First-principles data

Task: estimate the optB86b-vdW result for Nb3Br8 in R-3m (remark: without LO-TO splitting).
Answer: top optical phonon 303 cm⁻¹
Measurements on it find a highest zone-centre phonon of 310 cm⁻¹ (300 K, polarized Raman scattering).

Task: estimate the r2SCAN+rVV10 result for alpha-AgGaO2 in No. 166.
Answer: lattice constant a 2.971 Å and lattice constant c 18.587 Å
In experiments on it, a = 2.991, c = 18.555 Å (3-layer polytype, powder XRD).

Q: What does revTPSS give for CdSiP2 chalcopyrite?
A: The longitudinal speed of sound is 5.67 km/s, the transverse speed of sound is 3.04 km/s and the Debye temperature is 363 K.
Experiment gives it a Debye temperature of 282 K (chalcopyrite).

Task: estimate the GGA-PBE result for LuNiSi3 in Cmmm.
Answer: volume 16 Å³ per atom

Task: estimate the r2SCAN+D4 result for orthorhombic CsGdHgSe3 in No. 63.
Answer: spin moment of Gd 6.99 μB

Q: What does r2SCANh give for monoclinic Tl2CeP2S7 in No. 14?
A: The volume is 26 Å³ per atom.
As measured, it has a volume of 25.06 Å³/atom (175 K, diffraction).

Task: estimate the AM05 result for orthorhombic TiB in No. 62.
Answer: net moment 0.0 μB per atom

Q: What does r2SCAN meta-GGA give for orthorhombic CeTe3 in No. 63?
A: The energy of formation is -1.2 eV per atom.

Task: estimate the HLE17 result for monoclinic Bi2CdS4 in No. 12 (at the r2SCAN+rVV10 geometry).
Answer: calculated least direct gap 2.07 eV

Q: What does r2SCANh give for chalcopyrite CdGeAs2 in No. 122?
A: The bulk modulus is 64 GPa.
In the lab, CdGeAs2 (I-42d) shows a bulk modulus of 69.7 GPa.

Task: estimate the r2SCAN+rVV10 result for wolframite-type MnMoO4 in No. 13.
Answer: cohesive energy 5.68 eV per atom

Q: What does DFT-LDA give for Ba2BiFeS5 in Pnma?
A: The energy of formation is -1.2 eV per atom.

Q: What does BLYP give for A15 V3Sn in Pm-3n?
A: The energy of formation is 0.1 eV per atom.
In experiments on it, the formation enthalpy is -66.9 kJ/mol (cubic, 298 K).

Task: estimate the GGA-PBEsol result for chalcopyrite CuInSe2.
Answer: lattice constant a 5.763 Å and lattice constant c 11.596 Å
When it is measured, a = 5.782, c = 11.564 Å (chalcopyrite).

Q: What does G0W0 from r2SCAN give for triclinic AgPd(IO3)3 in No. 2 (geometry optimized with r2SCAN)?
A: The calculated least direct gap is 3.55 eV.

Task: estimate the r2SCANh result for orthorhombic BiTaO4 in No. 52.
Answer: volume 14 Å³ per atom
Experimentally, it has a volume of 13.72 Å³/atom (diffraction).